Calculated properties

In experiments on ThS (Fm-3m), the formation enthalpy is -94.5 kcal/mol, or -2.05 eV/atom (single crystal, 298 K).
Q: What does r2SCANh give for ThS (space group Fm-3m)?
A: The formation energy is -2.07 eV per atom.

As measured, Rb2CO3 (P21/c) has a formation enthalpy of -1133 kJ/mol (298 K).
Q: What does r2SCAN+D4 give for dirubidium carbonate (space group P2₁/c)?
A: The formation energy is -1.90 eV per atom.

Experimentally, TiCoSb (F-43m) has a = 5.882 Å (half-Heusler, MgAgAs type, ceramic, 300 K, X-ray powder diffraction with Ge standard).
Q: What does MS2 give for half-Heusler titanium cobalt antimonide (space group F-43m)?
A: The length of lattice vector a is 5.834 Å.

Measurements on AgGaS2 (I-42d) find a highest zone-centre phonon of 368 cm⁻¹ (a transverse E mode).
Q: What does BEEF-vdW give for chalcopyrite AGS (space group I-42d) (remark: without LO-TO splitting)?
A: The highest phonon wavenumber at q = 0 (without LO–TO splitting) is 330 cm-1.

In experiments on PbMoO4 (I41/a), the refractive index is 2.4 (wulfenite, at 589 nm, single value) and the size of the birefringence is 0.12 (wulfenite, single crystal, at 589 nm).
Q: What does HSE06 give for scheelite-type lead molybdenum oxide (remark: of the electrons alone, at long wavelengths)?
A: The refractive index is 2.12 and the double refraction is 0.0717.

Measurements on EuCdGeS4 (Ama2) find a band gap of 2.5 eV (orthorhombic).
Task: estimate the LC-ωPBE result for EuCdGeS4 (space group Ama2) (on the r2SCAN structure).
Answer: calculated energy gap 7.18 eV

Task: estimate the HSEsol result for skutterudite rhodium triarsenide.
Answer: isotropic shear modulus 92.1 GPa, isotropic modulus of elasticity E 228 GPa, effective isotropic Poisson ratio 0.239, elastic stiffness coefficient c11 278 GPa, elastic stiffness coefficient c12 79.0 GPa and elastic stiffness coefficient c13 79.0 GPa

Q: What does r2SCANh give for RuIn₃ (space group P4₂/mnm)?
A: The cell volume per atom is 22.3 A^3/atom.

Experiment gives K2WO4 (C2/m) a volume of 18.36 Å³/atom (diffraction).
Q: What does r2SCANh give for potassium wolframate (space group C2/m)?
A: The cell volume per atom is 18.2 A^3/atom.

When La2O2Te (I4/mmm) is measured, the volume is 22.26 Å³/atom (diffraction).
Q: What does HSE06+D3 give for La2O2Te (space group I4/mmm)?
A: The cell volume per atom is 21.2 A^3/atom.

As measured, LiF (Fm-3m) has a formation enthalpy of -616 kJ/mol (298 K).
Task: estimate the HSEsol result for griceite (lithium fluoride).
Answer: formation energy -3.09 eV per atom

Q: What does r²SCAN give for post-perovskite calcium iridate?
A: The cohesion energy is 5.45 eV per atom.

Measurements on ZrSiS (P4/nmm) find a = 3.544, c = 8.055 Å (tetragonal layered, powder XRD).
Task: estimate the vdW-DF2 result for zirconium silicon sulfide (space group P4/nmm).
Answer: length of lattice vector a 3.639 Å and cell parameter along the c axis 8.364 Å

Experimentally, RbBH4 (Fm-3m) has a bulk modulus of 14.5 GPa.
Task: estimate the r2SCAN, Reuss's bound at 300 K result for cubic RbBH4 (space group F-43m).
Answer: bulk modulus 10 GPa

In experiments on Ba2SiO4 (Pnma), a = 7.513, b = 5.772, c = 10.225 Å (diffraction, on the paper's own axes).
Task: estimate the revTPSS result for orthorhombic dibarium silicate (space group Pnma).
Answer: length of lattice vector a 7.519 Å, b-axis lattice constant 5.788 Å and cell parameter along the c axis 10.242 Å

Measurements on CuWO4 (P-1) find a band gap of 2.3 eV.
Task: estimate the HISS result for triclinic cupric tungstate (structure relaxed at the r²SCAN level).
Answer: calculated energy gap 4.46 eV